InTaO4 (I41/a, #88) by DFT (LDA) → calculated direct band gap 2.510 eV
ordered ZnS0.4Se0.6 (Imm2, #44), -1.2% [010] uniaxial strain by DFT-PBEsol → calculated direct band gap 1.505 eV; vs measured: ZnS0.4Se0.6 (alloy, F-43m): band gap = 2.83 eV (film, optical transmittance)
CuTl3P2Te2 (P-4m2, #115) by DFT-HSE06 (remark: doubtful: the run may have ended in a false, metastable or unconverged electronic or spin state) → calculated direct band gap 0.180 eV
wurtzite ZnS (P63mc, #186), -1.6% [11-20] uniaxial strain by mTASK → calculated direct band gap 4.168 eV; vs measured: unstrained ZnS (2H, P63mc): band gap = 3.91 eV (2 K, gap at Gamma)
Cu2In4SbPTe4 (C222, #21) by r²SCAN0 → calculated direct band gap 1.611 eV
SbSeCl (P21/m, #11), in the AsSeCl lattice by LDA (VWN) → calculated direct band gap 0.795 eV
rock-salt NaCl, ε_biax = +0.8% in the (110) plane by MVS → calculated direct band gap 6.618 eV; vs measured: unstrained NaCl (rocksalt, Fm-3m): band gap = 8.4 eV (80 K, direct, Γ15(3/2)-Γ1 interband threshold, optical absorption)
Ag3SiF7 (Cm, #8), ε_biax = +4.5% in the (100) plane by WC → calculated direct band gap 1.579 eV
ordered SnSe0.2Te0.8 (R-3m, #166), in the Pb5SeTe4 lattice by DFT-HSE06 → calculated direct band gap 0.376 eV
HgSnF6 (R-3, #148), in the HgPbF6 lattice by DD-r²SCANH → calculated direct band gap 7.396 eV
AgCaAsS4 (I-4, #82) by revPBE0 → calculated direct band gap 3.780 eV
KTiF5 (Immm, #71), in the KZrF5 lattice by HSEsol → calculated direct band gap 6.310 eV